Simulation summary

C18H22As2O4 (P-1) / HSE06+D3 / calculated minimum direct band gap: 3.637 eV
GeFBr (P21/m), on the lattice of SnFBr / DD-RSH-CAM / calculated minimum direct band gap: 5.277 eV
Ta2O5 (C2/m) / hybrid DFT (HSE06) / calculated minimum direct band gap: 4.890 eV / directionally averaged hole effective mass (harmonic mean): 1.246 m0 [expt.: Ta2O5 (Amm2): band gap = 4.0 eV (powder, diffuse reflectance)]
MgCdAgInS4 (Cm), +5.4% shear strain between [001] and [010] / LDA (VWN) / calculated minimum direct band gap: 0.267 eV
Al4PAs3 (Amm2), on the lattice of Ga4PAs3 / optB88-vdW / calculated minimum direct band gap: 1.627 eV
wurtzite LiBr, at 4.5 GPa / DFT (LDA) / calculated minimum direct band gap: 5.197 eV [expt.: LiBr (Fm-3m) at ambient pressure: optical gap = 7.2 eV (lowest absorption peak)]
Mg2Ti2Ir2InAl (P-4m2), +1% biaxial strain in the (001) plane, other dimensions held / GW (G0W0 from PBEsol) / calculated minimum direct band gap: 1.303 eV / optical transition energy (median): 2.883 eV
BiSe2 (C2/m), -3.6% uniaxial strain along [010], other dimensions held / HSE06+D3 / calculated minimum direct band gap: 1.292 eV / total energy per atom referenced to zero strain: 8.575 meV atom⁻¹ / uniaxial stress σ (positive in tension): -2.767 GPa
MgZnGa2Al2O8 (Imm2), -1% biaxial strain in the (001) plane / evGW0@r2SCAN / calculated minimum direct band gap: 6.493 eV / optical transition energy (median): 14.56 eV
TlCu3Se2 (C2/m), +3% biaxial strain in the (001) plane / r2SCAN50 / calculated minimum direct band gap: 3.518 eV / total energy per atom referenced to zero strain: 5.532 meV atom⁻¹ / avg. in-plane stress (+ = tension): 1.387 GPa
TiO2 (P63/mmc) / TASK / calculated minimum direct band gap: 4.244 eV [expt.: TiO2 (anatase, I41/amd): smallest direct gap = 3.5 eV]
HfTiS3Se (Pm), +0.5% biaxial strain in the (100) plane / HSE06+D3 / calculated minimum direct band gap: 0.996 eV / total energy per atom referenced to zero strain: 0.374 meV atom⁻¹ / avg. in-plane stress (+ = tension): 0.819 GPa
Nb2O5 (Pmma), +1% biaxial strain in the (001) plane / hybrid DFT (HSE06) / calculated minimum direct band gap: 3.325 eV [expt.: unstrained Nb2O5 (orthorhombic, Pbam): band gap = 3.5 eV]
P2S2Se (R-3m) / HSEsol / calculated minimum direct band gap: 0.963 eV / directionally averaged hole effective mass (harmonic mean): 0.415 m0
MgZn2SeTe2 (P3m1) / hybrid DFT (HSE06) / calculated minimum direct band gap: 1.546 eV
W2SSe2Te (P3m1), +1.6% biaxial strain in the (0001) plane, other dimensions held / HLE17 / calculated minimum direct band gap: 0.412 eV
In3Al2P3As2 (R3m), -3.6% biaxial strain in the (0001) plane / hybrid DFT (HSE06) / calculated minimum direct band gap: 1.385 eV
AlIn3Br12 (C2), +2.4% biaxial strain in the (100) plane / sX-LDA / calculated minimum direct band gap: 3.418 eV
Ba2PbMoO6 (I4/m) / HSE12 / calculated minimum direct band gap: 2.668 eV
Ba2GaNbO6 (Fm-3m) / SCAN / calculated minimum direct band gap: 3.611 eV
Mg3S2Te (P-3m1), -1% uniaxial strain along [11-20] / PBE0 / calculated minimum direct band gap: 2.396 eV
chalcopyrite CdSiP2, -0.75% biaxial strain in the (001) plane / RS-DDH / calculated minimum direct band gap: 2.011 eV [expt.: unstrained CdSiP2 (chalcopyrite, I-42d): smallest direct gap = 2.65 eV (293 K, thermoreflectance)]
Li5NBr2 (Immm), +1.5% biaxial strain in the (001) plane / mTASK / calculated minimum direct band gap: 4.739 eV
CaZnAs (C2/m) / hybrid DFT (HSE06) / calculated minimum direct band gap: 1.220 eV / shear modulus (VRH average): 27.97 GPa / VRH Young's modulus: 71.38 GPa / ν_H: 0.276 / v_L (polycrystal): 4.570 km/s / speed of sound (shear waves, polycrystal): 2.542 km/s